{"formula": "trigonal AsP", "sg": "#164", "case": "at 4 GPa", "xc": "HSE06+D3(BJ)", "calculated band gap [eV]": 0.00, "experiment": "P0.5As0.5 (alloy, Cmce) at ambient pressure: band gap 0.26 eV (absorption edge from polarised infrared reflection)"}
{"formula": "trigonal ordered Hg0.25Mg0.75Se0.75Te0.25", "sg": "#156", "case": "+2.4% biaxial strain in the (11-20) plane", "xc": "B3LYP+SOC", "calculated band gap [eV]": 1.03}
{"formula": "rhombohedral In4Al3P4Bi3", "sg": "#160", "xc": "AK13", "calculated band gap [eV]": 0.00}
{"formula": "Ca2PdNiZn", "sg": "Imm2", "case": "at 5 GPa", "xc": "r2SCAN-L", "calculated band gap [eV]": 0.00}
{"formula": "monoclinic VCa5O6", "sg": "#12", "case": "-2% uniaxial strain along [010]", "xc": "MVS", "remark": "not the ground state", "calculated band gap [eV]": 1.39}
{"formula": "tetragonal La2O2Te", "sg": "#139", "case": "+1.5% uniaxial strain along [110]", "xc": "HSE", "calculated band gap [eV]": 2.73}
{"formula": "orthorhombic PtSrO3", "sg": "#74", "xc": "HSE", "calculated band gap [eV]": 1.40}
{"formula": "trigonal TiSn4S4Se6", "sg": "#156", "case": "at 2 GPa", "xc": "LDA", "calculated band gap [eV]": 0.00}
{"formula": "monoclinic CdMg2Be3Se6", "sg": "#5", "xc": "HSE", "calculated band gap [eV]": 3.37}
{"formula": "Ba3Sr2SnS6", "sg": "C2", "xc": "DD-r2SCANH", "calculated band gap [eV]": 3.22}
{"formula": "tetragonal InBa5", "sg": "#123", "case": "+2.4% biaxial strain in the (100) plane, other dimensions held", "xc": "HSE", "calculated band gap [eV]": 0.00}
{"formula": "monoclinic ordered In0.5Al0.5BP2", "sg": "#6", "xc": "HSE", "calculated band gap [eV]": 0.74}
{"formula": "orthorhombic TiBa2OS3", "sg": "#71", "case": "on the lattice of Ba2HfOS3", "xc": "HSE", "calculated band gap [eV]": 1.81}
{"formula": "zircon-type VLaO4", "xc": "r2SCAN+D3(BJ)", "calculated band gap [eV]": 3.45, "experiment": "VLaO4 (monoclinic monazite, P21/c): band gap 3.5 eV (powder)"}
{"formula": "orthorhombic AlNb", "sg": "#62", "xc": "HSE12s", "calculated band gap [eV]": 0.00}
{"formula": "La3ZnIn2", "sg": "P4/mmm", "case": "+0.75% biaxial strain in the (001) plane", "xc": "r²SCAN", "calculated band gap [eV]": 0.00}
{"formula": "tetragonal AlTi4", "sg": "#87", "case": "on the lattice of Zr4Al", "xc": "r2SCAN+D3(BJ)", "calculated band gap [eV]": 0.00}
{"formula": "orthorhombic ordered In0.75Ga0.25P0.75As0.25", "sg": "#38", "case": "+3% biaxial strain in the (001) plane", "xc": "rev-vdW-DF2", "remark": "doubtful: the gap is so narrow that the bands may be crossed or inverted", "calculated band gap [eV]": 0.06}
{"formula": "orthorhombic CuPdRhZr", "sg": "#47", "case": "on the lattice of ZrRhPdAu", "xc": "HSE", "calculated band gap [eV]": 0.00}
{"formula": "CsTaO3", "sg": "R-3", "xc": "GGA-PBEsol", "calculated band gap [eV]": 4.19}
{"formula": "HgZnCdSe3", "sg": "Cc", "case": "+2% uniaxial strain along [010], other dimensions held", "xc": "HSE", "calculated band gap [eV]": 1.03}
{"formula": "V4AlSnC2", "sg": "P-6m2", "xc": "r2SCAN+SOC", "calculated band gap [eV]": 0.00}
{"formula": "rhombohedral CdPt3", "sg": "#166", "xc": "LDA", "calculated band gap [eV]": 0.00}
{"formula": "monoclinic Ge3TiO8", "sg": "#10", "xc": "HSE", "calculated band gap [eV]": 3.08}